Simulation summary

## LaAgInGa2 (space group Imm2, #44)
DFT-r2SCAN results
room-temperature resistivity: 25.6 micro-ohm cm

## ZrAgGa2 (space group P4/mmm, #123), at p = 4.5 GPa
DFT-HSE06 results
theoretical energy gap: 0.00 eV

## TiTa2Ge6 (space group C222, #21)
SevenNet-0 (machine-learned potential) results
heat of formation: -0.33 eV atom⁻¹

## SnCd5Se5Te (space group P3m1, #156)
DFT-HSE06 results
density of electronic states g(E) within roughly 0.4 eV on either side of the Fermi level: 0.102 states/eV per atom

## Ca2In3GaTe8 (space group Pm), +3.6% biaxial strain in the (010) plane
evGW0@r2SCAN results
theoretical energy gap: 1.84 eV

## TaIrSi (space group F-43m, #216), -1.5% [111] uniaxial strain
DFT-HSE06 results
volume per atom: 17.0 Å³ per atom
experimental value: unstrained TaIrSi (Pnma): volume = 14.64 Å³/atom (diffraction)

## Pb2BiInS5 (space group Cmc2_1, #36)
r2SCAN+rVV10 results
heat of formation: -0.70 eV atom⁻¹

## HfNb3Sn2 (space group Amm2)
DFT-PBEsol results
remark: without LO-TO splitting
highest phonon wavenumber at q = 0 (without LO–TO splitting): 211 cm^-1

## Rb3MoO3F3 (space group R3, #146)
DFT-PBEsol results
remark: without LO-TO splitting
highest phonon wavenumber at q = 0 (without LO–TO splitting): 885 cm^-1

## CuTlSe2 (space group I-42d)
DFT-r2SCAN results
density: 6.879 g/cm3
average nearest-neighbor distance: 2.487 angstrom
a: 5.892 angstrom
cell parameter along the c axis: 11.85 angstrom
Tl-site bond length averaged over the 4 nearest neighbours: 2.722 angstrom
experimental value: density = 7.11 g/cm³ (chalcopyrite, low-temperature form), a = 5.844, c = 11.65 Å (chalcopyrite, L.T., 298 K)

## BaCdOSe (space group P6_3mc, #186)
DFT-PBEsol results
static k value: 11.9

## ZnIn2TiO6 (space group R3, #146), -4.5% strain along [0001], no Poisson relaxation
r2SCANh results
theoretical energy gap: 3.79 eV

## HfZr2TiO8 (space group P-42m), +1% biaxial strain in the (100) plane, other dimensions held
optPBE-vdW results
total energy per atom referenced to zero strain: 3.131 meV per atom
average in-plane normal stress (+ tensile, − compressive): 4.810 GPa

## Mo2Sn3Ge (space group Fmm2, #42), lattice parameters set to Mo2Sn3Pb values
rSCAN results
density of electronic states g(E) within roughly 0.2 eV on either side of the Fermi level: 0.414 states/eV per atom

## ScSbSe3 (space group P2_1/m, #11), -1% [100] uniaxial strain
rVV10 results
lowest Γ-point phonon frequency excluding acoustic modes (imaginary reported as negative): 48.62 cm^-1

## Zr6IrPd (space group I4/mmm, #139)
MS-B86bl results
volume per atom: 20.4 Å³ per atom

## AgCu2SbTe4 (space group I-42m, #121), (110)-plane biaxial strain: -1.5%
DFT-PBEsol results
volume per atom: 28.2 Å³ per atom

## Cu2ZnGeSeS2Te (space group Cm)
DFT-PBEsol results
theoretical energy gap: 0.00 eV

## YZn2 (space group P-62m, #189)
DFT-PBEsol results
stiffness matrix element C33: 114.4 GPa
stiffness matrix element C44: 50.49 GPa
Poisson's ratio (Voigt–Reuss–Hill average): 0.302
aggregate compressional wave velocity V_P: 4.344 km/s
transverse elastic wave velocity in the polycrystal: 2.316 km/s
Debye temperature from elastic constants: 288.9 K

## CsO4Br (space group F-43m, #216)
DFT-PBEsol results
static k value: 6.0

## Co3Si (space group P63/mmc), -1.2% uniaxial strain along [0001]
HISS results
lowest Γ-point phonon frequency excluding acoustic modes (imaginary reported as negative): -66.19 cm^-1

## Zn3SeTe2 (space group I-4m2, #119)
DFT (LDA) results
heat of formation: -0.34 eV atom⁻¹

## Sc3Ir2Ag (space group Cmmm, #65), lattice parameters set to Sc3Ir2Cu values
DFT-HSE06 results
theoretical energy gap: 0.00 eV

## Al4N3As (space group Pmm2, #25)
DFT-HSE06 results
heat of formation: -1.00 eV atom⁻¹